DFT results

Crystal & Space group & System & Method & Result & experiment \\
\hline
Hf3Te4 & C2/m & at 4.5 GPa & r²SCAN & a-axis length 14.74 Å; b 3.813 Å; c-axis lattice parameter 7.125 Å; mass density 9.884 g/cm³; mean nearest-neighbour (NN) spacing 2.837 Å; mean radius of the first coordination shell around the hafnium site 3.014 Å & - \\
C12H4N2S2 & P-1 & - & r2SCAN+D3(BJ) & a-axis length 3.788 Å; b 7.758 Å; c-axis lattice parameter 16.86 Å; mass density 1.644 g/cm³; mean nearest-neighbour (NN) spacing 1.249 Å & a = 3.825, b = 7.828, c = 17.084 Å (150 K, X-ray diffraction, on the paper's own axes) \\
rock-salt BaS & Fm-3m & +1.6% biaxial strain in the (111) plane & PBEsol & a-axis length 6.378 Å; mass density 4.340 g/cm³; mean nearest-neighbour (NN) spacing 3.189 Å; shortest S nearest-neighbour distance 3.189 Å; longest S bond length in the first coordination shell 3.189 Å; strain perpendicular to the (111) plane -1.577 % & unstrained BaS (cubic, Fm-3m): density = 4.3 g/cm³ (293 K); unstrained BaS (rock salt, Fm-3m): a = 6.39 Å \\
monoclinic C16H6N4O4 & P21 & at 1.5 GPa & r2SCAN+D3(BJ) & a-axis length 3.560 Å; b 8.356 Å; c-axis lattice parameter 19.69 Å; mass density 1.807 g/cm³; mean nearest-neighbour (NN) spacing 1.203 Å; shortest O nearest-neighbour distance 1.219 Å & - \\
tetragonal Mn2Pt3Ni5 intermetallic & P4/mmm & - & PBEsol & a-axis length 2.698 Å; c-axis lattice parameter 16.95 Å; mass density 13.30 g/cm³; mean nearest-neighbour (NN) spacing 2.519 Å & - \\
Gd2Rh3Al & R-3m & - & PBEsol & a-axis length 5.581 Å; c-axis lattice parameter 11.67 Å; mass density 10.29 g/cm³; mean nearest-neighbour (NN) spacing 2.641 Å; shortest Rh nearest-neighbour distance 2.526 Å; longest Rh bond length in the first coordination shell 3.175 Å & - \\
orthorhombic Ag2GeS3 & Cmc21 & -1.2% uniaxial strain along [010] & HSE06 & a-axis length 12.02 Å; b 6.972 Å; c-axis lattice parameter 6.460 Å; mass density 4.720 g/cm³; mean nearest-neighbour (NN) spacing 2.309 Å; shortest Ag nearest-neighbour distance 2.535 Å & Ag2GeS3 (Cmc21): a = 11.79, b = 7.075, c = 6.342 Å (powder XRD refinement, on the paper's own axes); unstrained Ag2GeS3 (orthorhombic, Cmc21): density = 4.828 g/cm³ (calculated from lattice parameters, X-ray) \\
tetragonal CH4N2Se & P-421m & - & HSE06+D3 & a-axis length 6.237 Å; c-axis lattice parameter 5.708 Å; mass density 1.840 g/cm³; mean nearest-neighbour (NN) spacing 1.159 Å; shortest Se nearest-neighbour distance 1.861 Å; longest Se bond length in the first coordination shell 1.861 Å & - \\
tetragonal KLaO6SnZr & I-4 & +1% biaxial strain in the (110) plane & r²SCAN & a-axis length 5.732 Å; c-axis lattice parameter 8.384 Å; mass density 5.836 g/cm³; mean nearest-neighbour (NN) spacing 2.184 Å; shortest K nearest-neighbour distance 2.766 Å; longest K bond length in the first coordination shell 3.556 Å & - \\
Rb4CdZnSn2 & C2/m & - & PBEsol & a-axis length 8.433 Å; b 11.26 Å; c-axis lattice parameter 6.570 Å; mass density 4.032 g/cm³; mean nearest-neighbour (NN) spacing 3.224 Å; interaxial angle β in the conventional cell 90.98 deg & - \\
1T''-Te2V & C2/m & -1% biaxial strain in the (010) plane & r2SCAN+D3(BJ) & a-axis length 14.16 Å; b 3.596 Å; c-axis lattice parameter 9.035 Å; mass density 7.091 g/cm³; mean nearest-neighbour (NN) spacing 2.612 Å; shortest V nearest-neighbour distance 2.533 Å & - \\
monoclinic tin hafnium fluoride (Sn2HfF8) & C2/m & -1.5% biaxial strain in the (001) plane & rev-vdW-DF2 & a-axis length 10.07 Å; b 7.508 Å; c-axis lattice parameter 5.156 Å; mass density 5.069 g/cm³; mean nearest-neighbour (NN) spacing 2.063 Å; shortest Hf nearest-neighbour distance 1.997 Å & - \\
TaRu8 & I4/mmm & +1% uniaxial strain along [001] & r²SCAN & a-axis length 8.127 Å; c-axis lattice parameter 3.853 Å; mass density 12.91 g/cm³; mean nearest-neighbour (NN) spacing 2.644 Å; shortest Ta nearest-neighbour distance 2.743 Å; longest Ta bond length in the first coordination shell 2.766 Å & - \\
trigonal Mo3Se6SnTe2 & P3m1 & at 4.5 GPa & r2SCAN+rVV10 & a-axis length 3.426 Å; c-axis lattice parameter 24.96 Å; mass density 7.430 g/cm³; mean nearest-neighbour (NN) spacing 2.614 Å; avg. NN distance at the Mo site (6 neighbors) 2.575 Å & - \\
In2AlSe4 & I-4 & +0.75% biaxial strain in the (001) plane & r²SCAN & a-axis length 6.182 Å; c-axis lattice parameter 10.77 Å; mass density 4.619 g/cm³; mean nearest-neighbour (NN) spacing 2.491 Å; shortest In nearest-neighbour distance 2.608 Å; longest In bond length in the first coordination shell 2.834 Å & - \\
rhombohedral barium strontium rhodium germanide (BaSrRhGe) & R3m & - & r²SCAN & a-axis length 4.340 Å; c-axis lattice parameter 25.90 Å; mass density 4.723 g/cm³; mean nearest-neighbour (NN) spacing 2.884 Å & - \\
monoclinic Mn2Co3Pt4Ni3 intermetallic & P2/m & +3% biaxial strain in the (001) plane & PBEsol & a-axis length 5.409 Å; b 2.731 Å; c-axis lattice parameter 10.64 Å; mass density 13.58 g/cm³; mean nearest-neighbour (NN) spacing 2.552 Å; shortest Ni nearest-neighbour distance 2.531 Å & - \\
tetragonal Ge2O7Sr3 & I4/mmm & - & HSE06 & a-axis length 3.821 Å; c-axis lattice parameter 19.93 Å; mass density 5.935 g/cm³; mean nearest-neighbour (NN) spacing 2.066 Å & - \\
monoclinic C20H8N2S4 & P21 & at 6 GPa & rVV10 & a-axis length 12.41 Å; b 3.552 Å; c-axis lattice parameter 14.97 Å; mass density 2.039 g/cm³; mean nearest-neighbour (NN) spacing 1.278 Å; shortest S nearest-neighbour distance 1.731 Å & C20H8N2S4 (P21): a = 12.581 Å (single crystal, 298 K, single-crystal X-ray diffraction, on the paper's own axes) \\
hexagonal magnesium scandium nitride (MgSc2N) & P63/mmc & - & r²SCAN & a-axis length 3.238 Å; c-axis lattice parameter 15.76 Å; mass density 2.976 g/cm³; mean nearest-neighbour (NN) spacing 2.482 Å & - \\
Ta2MoFe & Fm-3m & - & r²SCAN & a-axis length 6.265 Å; mass density 13.87 g/cm³; mean nearest-neighbour (NN) spacing 2.713 Å & - \\
cubic rubidium palladium hydride (Rb2PdH6) & Fm-3m & - & HSE06 & a-axis length 8.580 Å; mass density 2.980 g/cm³; mean nearest-neighbour (NN) spacing 1.947 Å & - \\
triclinic palladium indium fluoride (PdInF6) & P-1 & +1.2% uniaxial strain along [100] & r²SCAN & a-axis length 5.093 Å; b 5.091 Å; c-axis lattice parameter 5.587 Å; mass density 5.088 g/cm³; mean nearest-neighbour (NN) spacing 1.996 Å; shortest Pd nearest-neighbour distance 1.969 Å & - \\
trigonal GePbSi & P-3m1 & +1.2% biaxial strain in the (0001) plane & r²SCAN & a-axis length 3.836 Å; c-axis lattice parameter 12.55 Å; mass density 6.395 g/cm³; mean nearest-neighbour (NN) spacing 2.517 Å; shortest Pb nearest-neighbour distance 2.827 Å; longest Pb bond length in the first coordination shell 2.827 Å & - \\
TiMoN2 & R-3m & - & r²SCAN & a-axis length 2.997 Å; c-axis lattice parameter 15.10 Å; mass density 7.286 g/cm³; mean nearest-neighbour (NN) spacing 2.115 Å & - \\
NiAs-type IrSn & P63/mmc & -1.5% biaxial strain in the (11-20) plane & r²SCAN & a-axis length 3.967 Å; c-axis lattice parameter 5.558 Å; mass density 13.41 g/cm³; mean nearest-neighbour (NN) spacing 2.690 Å; shortest Ir nearest-neighbour distance 2.690 Å; longest Ir bond length in the first coordination shell 2.779 Å & unstrained IrSn (NiAs type, P63/mmc): a = 3.988, c = 5.567 Å (298 K) \\
monoclinic ordered Sc2MnFeSi1.5Ge0.5 & Pm & - & r²SCAN & a-axis length 6.676 Å; b 3.826 Å; c-axis lattice parameter 7.675 Å; mass density 4.729 g/cm³; mean nearest-neighbour (NN) spacing 2.572 Å; interaxial angle β in the conventional cell 90.31 deg & - \\
HfZr3Se6Te2 & P3m1 & at 3 GPa & r2SCAN+D3(BJ) & a-axis length 3.759 Å; c-axis lattice parameter 24.30 Å; mass density 6.596 g/cm³; mean nearest-neighbour (NN) spacing 2.695 Å; shortest Zr nearest-neighbour distance 2.646 Å; longest Zr bond length in the first coordination shell 2.878 Å & - \\
monoclinic ordered Ga0.25Al0.75As0.5P0.5 & Pm & -1.5% uniaxial strain along [010] & r²SCAN & a-axis length 5.598 Å; b 3.882 Å; c-axis lattice parameter 7.885 Å; mass density 3.513 g/cm³; mean nearest-neighbour (NN) spacing 2.384 Å; shortest Al nearest-neighbour distance 2.365 Å & - \\
monoclinic MnPt2Co3 intermetallic & C2/m & +0.75% uniaxial strain along [010] & PBEsol & a-axis length 8.213 Å; b 3.694 Å; c-axis lattice parameter 5.183 Å; mass density 13.87 g/cm³; mean nearest-neighbour (NN) spacing 2.566 Å; shortest Mn nearest-neighbour distance 2.558 Å & - \\
cubic scandium nickel oxide (Sc2Ni2O7) & Fd-3m & - & r²SCAN & a-axis length 9.473 Å; mass density 4.990 g/cm³; mean nearest-neighbour (NN) spacing 1.911 Å & - \\
monoclinic BaCdLaSrTe4 & P2/m & - & r²SCAN & a-axis length 8.051 Å; b 4.651 Å; c-axis lattice parameter 8.252 Å; mass density 5.622 g/cm³; mean nearest-neighbour (NN) spacing 3.242 Å & - \\